Computed values

At the r2SCAN level, ThOs2B2 (No. 139) shows an atomic volume of 15.4 Å³/atom.
According to r2SCAN, USc2Ti2Pt5 (Cmcm) (remark: the magnetic order is undecided) has a magnetization M of 0.00 μB per atom.
According to r²SCAN+D4, Ag2PS3 (P-1) has a formation energy of -0.25 eV atom⁻¹.
According to r2SCAN, RhSn2 (No. 225) has an atomic volume of 21.3 Å³/atom. Measurements on RhSn2 (I4/mcm) find a volume of 19.37 Å³/atom (diffraction).
At the r²SCAN+rVV10 level, LiLa2SbN4 (No. 82) shows a D_calc of 6.22 g/cm³, an energy relative to competing phases of 205 meV atom⁻¹ and a cohesive energy Ec of 4.77 eV atom⁻¹.
According to r2SCAN, Ni5Al2Si (No. 139) has a magnetization M of 0.00 μB per atom.
At the r²SCAN+U level, NaMnAsO4 (No. 74) shows a maximum on-site magnetic moment of 4.27 μ_B, a net magnetization of 0.00 T and an energy of the lowest non-ferromagnetic order relative to the ferromagnetic state of -20 meV per magnetic atom.
According to PBEsol, Sb6O13 (No. 44) has a magnetization M of 0.00 μB per atom.